crystal  space group  case  functional  result  measured
MnCoSn  Pmmn, orthorhombic  NM calculation  DFT-r2SCAN  ΔH$_f$ 0.56 eV atom⁻¹  -
Sc$_4$SeS$_5$  Pmmm, orthorhombic  -  G₀W₀@r2SCAN (with r2SCAN's spin-orbit coupling added)  minimum vertical band gap from one-shot GW with spin-orbit coupling 2.41 eV; computed E$_g$,dir − E$_g$ (G0W0+SOC) 0.00 eV  -
LiBe$_{11}$NbO$_{13}$  P3m1, trigonal  -  DFT-r2SCAN  compression modulus 210 GPa  -
Ag2SiSeS2  Cmc21  -  r2SCAN+rVV10  compression modulus 56 GPa  -
MgAgAs-type LuAuSn  -  -  DFT-r2SCAN  shear modulus of elasticity 50 GPa; Young's modulus 127 GPa  -
silver metaborate  Cc, monoclinic  -  DFT-r2SCAN  atomic volume 14.3 Å^3/atom  -
CsSb$_3$O$_8$  P$\bar{3}$m1, trigonal  carriers: electrons  full matrix elements in PBEsol, on HSE06's bands  electron mobility calculated with full electron–phonon matrix elements 41 cm²/(V s)  -
mercurous molybdate  P2/c, monoclinic  -  r2SCAN+rVV10  total (electronic + ionic) dielectric constant 15.9  -
Ca$_2$Tc$_6$Zn$_7$  P31m, trigonal  -  DFT-r2SCAN  ΔH$_f$ -0.08 eV atom⁻¹  -
KBOF$_3$  P$\bar{1}$, triclinic  -  r2SCAN+rVV10  magnetic moment per atom 0.00 Bohr magnetons per atom  -
HgZnSe$_2$  I$\bar{4}$2d, tetragonal  -  r2SCAN+rVV10  compression modulus 60 GPa  -
Ta5Nb3O12  P321  -  DFT-HSE06  atomic volume 11.3 Å^3/atom  -
orthorhombic CsHfO3Rb  #62  -  r2SCAN+rVV10  ΔH$_f$ -2.77 eV atom⁻¹  -
MnBe$_2$  P6$_3$/mmc, hexagonal  -  DFT-r2SCAN  largest local moment 3.08 μB; magnetisation μ$_{0M}$ 0.00 T; magnitude of the spin polarisation of the Fermi-level density of states 0.00 %; energy change from FM to the most stable non-FM ordering -226 meV per magnetic atom  -
TaNbN$_3$  R$\bar{3}$, rhombohedral  spin-orbit: if heavy  Eliashberg theory (on r2SCAN's linear response, with PBEsol's spin-orbit correction)  T$_c$ (isotropic Migdal–Eliashberg) 27.7 K; anisotropic Migdal–Eliashberg critical temperature T$_c$ (r²SCAN, SOC-corrected where applicable) 29.1 K; λ$_{ep}$ 1.59; ω$_{log}$ (r2SCAN, with any SOC correction) 20.1 meV; r2SCAN electronic specific heat coefficient γ, including any spin-orbit correction 13.12 mJ/(mol K²); clean-limit λ$_L$ (r2SCAN, SOC-corrected where applicable) 102 nm  -
InGa3N4  P63mc  -  DFT-HSE06  magnetic moment per atom 0.00 Bohr magnetons per atom  -
Zn$_3$Ti$_4$N$_7$  R3, rhombohedral  -  DFT-r2SCAN  density 4.80 g cm⁻³; energy above the lowest-energy combination of other phases 104 meV per atom; cohesive energy 5.14 eV atom⁻¹; D(E$_F$) 0.38 per eV per atom  -
calcium sulfate  P2$_1$/c, monoclinic  -  a learned potential, harmonic, on a structure that the potential relaxed and DFT didn't  lowest zone-center optical phonon frequency (MLIP, imaginary shown as negative) 67 cm-1; maximum phonon frequency at Γ from a machine-learned interatomic potential (no NAC) 1269 cm-1; MLIP-predicted frequency of the softest cell-doubling mode (negative for an unstable mode) 49 cm-1; largest imaginary phonon frequency from a machine-learning potential (given as negative, 0 if none) 0 cm-1; phonon ω$_{max}$ (MLIP) 1303 cm-1; average phonon frequency from a machine-learning interatomic potential 501 cm-1  CaSO4 (Cmcm): highest zone-centre phonon = 1160 cm⁻¹ (Raman)
SrNi$_{12}$B$_6$  R$\bar{3}$m, rhombohedral  -  DFT-r2SCAN  middle principal plasma frequency normalised by the highest 1; solar absorptance α$_s$ (flat surface) 40 %; visible light transmittance of a film 10 nm thick 28 %; plasmonic quality factor −ε$_1$/ε$_2$ at 633 nm 0.32; 633 nm reflectivity 60 %; reflectivity difference ΔR between polarisations at λ = 633 nm 0 points  -
Ti$_8$C$_3$N$_5$  R$\bar{3}$m, rhombohedral  -  DFT-r2SCAN  compression modulus 285 GPa  -
Nb$_2$SiTe$_4$  P$\bar{1}$, triclinic  temperature: 300  HSE06+D3  four-phonon scattering fraction for heat-carrying phonons at 300 K (BTE, HSE06) 2.1 %; Λ at κ$_{cum}$/κ$_L$ = 0.5 (HSE06 phonon BTE, 300 K) 121.8 nm  -
Tl$_2$MgF$_4$  I4/mmm, tetragonal  -  rev-vdW-DF2  ΔH$_f$ -2.62 eV atom⁻¹  -
PtSiP (10$\bar{1}$) surface  P2$_1$/c, monoclinic  -  DFT-r2SCAN  E$_{surf}$ 1.33 J/m²  -
Zn$_2$GaGeI$_3$  Pmm2, orthorhombic  -  DFT-r2SCAN  shear modulus of elasticity 14 GPa; Young's modulus 35 GPa  -